tetragonal Ba$_4$BiSe$_2$ (I4$_1$/amd), zirconium atom occupying a barium lattice site, on 1 of 16 sublattice sites
functional: TM
remark: doubtful: it includes the strain energy of another functional's geometry
energy of substitution: 3.0 eV

(100)-oriented orthorhombic TiV$_2$Mn surface (Immm), 5.8 Å thick film
functional: DFT (r2SCAN)
remark: doubtful
work function Φ: 3.8 eV

orthorhombic barium vanadium sulfide (BaVS$_3$) (C222$_1$)
functional: MACE-MPA-0 (machine-learned potential)
average volume per atom: 22 A^3/atom
experiment: volume = 21.73 Å³/atom (diffraction)

tetragonal InGa$_2$AlSb$_4$ (P$\bar{4}$2m), neutral aluminum-site vacancy, 32-atom simulation cell
functional: HLE17
calculated gap between the highest occupied and lowest unoccupied levels: 0.000 eV

Sr3Cd2P4 (C2/m), Ge substituting for P (8-fold site), 1 in 16
functional: DFT (LDA)
remark: doubtful
net spin magnetization integrated over the cell: 0.350 Bohr magnetons
maximum spin magnetic moment on a single atom: 0.031 Bohr magnetons

Rh5Ni2 (I4/mmm), neutral Ni vacancy, 35-atom cell
functional: DFT (r2SCAN)
average outward movement of the atoms coordinating the defect site: -0.024 Å
maximum host-atom displacement: 0.073 Å

MgYZn (P-62m), (10-10) surface, 12.9 Å film
functional: vdW-DF-cx
DOS near E$_F$ (about ±0.2 eV): 0.956 states/eV per atom

(10$\bar{1}$1)-oriented rhombohedral Au$_4$InGa$_2$ surface (R$\bar{3}$m), 3.6 Å thick film
functional: DFT (PBEsol)
work function Φ: 4.6 eV

tetragonal Pt$_3$Al (I4/mcm), silicon atom occupying an aluminum lattice site, on 1 of 8 sublattice sites
functional: optB88-vdW
remark: doubtful: it includes the strain energy of another functional's geometry
energy of substitution: 1.2 eV

Y$_2$NiZn, thin (110)-oriented layer, about 10 Å thick, with scandium in place of the outermost yttrium
functional: hybrid DFT (HSE06)
work function Φ: 3.5 eV

MgHg2Te3 (Cc), (010) surface, 6.9 Å film
functional: MS-B86bl
remark: doubtful: it includes the strain energy of another functional's geometry
surface energy: 0.2 J m⁻²

orthorhombic Ba$_2$Au$_3$Cu (Fmmm), neutral hydrogen interstitial, 36-atom simulation cell
functional: r²SCAN+SOC
DOS near E$_F$ (about ±0.4 eV): 0.380 states/eV per atom

tetragonal Zr$_4$FeCo (I422)
functional: DFT (r2SCAN)
DOS near E$_F$ (about ±0.4 eV): 0.935 states/eV per atom

Ti2TaRu4Al (P4/mmm), Pd substituting for Ru, 1 in 16
functional: hybrid DFT (HSE06)
DOS near E$_F$ (about ±0.4 eV): 0.208 states/eV per atom

monoclinic AuBO$_2$ (C2/c)
functional: PBEsol+D3(BJ)
remark: doubtful: it includes the strain energy of another functional's geometry
E$_f$: -1.3 eV per atom

PdNi5Se8 (I-4m2), neutral Se-on-Ni antisite (6-fold site), 28-atom cell
functional: optPBE-vdW
DOS near E$_F$ (about ±0.4 eV): 0.626 states/eV per atom

(111)-oriented cubic Ti$_6$CSb$_2$ surface (Fm$\bar{3}$m), 14.3 Å thick film
functional: DFT (PBEsol)
work function Φ: 4.0 eV

monoclinic Ca$_2$Pt$_2$GaSn$_3$ (Cm), neutral antisite gallium on the platinum sublattice (next to 3 Ca, 2 Ga and 4 Sn), pure-element reservoirs, 32-atom supercell
functional: hybrid DFT (HSE06)
remark: doubtful: it includes the strain energy of another functional's geometry
E$_{form}$: 2.0 eV

trigonal InAl$_2$NAs$_2$ (P3m1)
functional: r²SCAN+rVV10
average volume per atom: 20 A^3/atom

tetragonal Y$_4$ScP$_5$ (I4/m), neutral oxygen interstitial, pure-element reservoirs, 30-atom supercell
functional: SCAN+rVV10
remark: doubtful: it includes the strain energy of another functional's geometry
E$_{form}$: -2.3 eV

trigonal Sn$_5$Ge$_3$Si$_4$ (P3m1), aluminum atom occupying a germanium lattice site (next to 3 Ge and 1 Sn), on 1 of 9 sublattice sites
functional: DFT (r2SCAN)
remark: doubtful
energy of substitution: 0.0 eV

CrCuMn2O4F4 (Immm)
functional: hybrid DFT (HSE06)
remark: doubtful: it includes the strain energy of another functional's geometry
excess enthalpy over a mechanical mixture of Cmmm CuMnO$_2$F$_2$ and Cmmm CrMnO$_2$F$_2$: 16.20 meV atom⁻¹

monoclinic LiSrBO$_3$ (P2$_1$/c), silicon atom occupying a boron lattice site, on 1 of 4 sublattice sites
functional: DFT (PBEsol)
net spin magnetization integrated over the cell: 1 Bohr magnetons
maximum spin magnetic moment on a single atom: 0.086 Bohr magnetons

tetragonal MgY$_2$Al (P4/mmm), neutral aluminum-site vacancy, 32-atom simulation cell
functional: hybrid DFT (HSE06)
DOS near E$_F$ (about ±0.4 eV): 0.636 states/eV per atom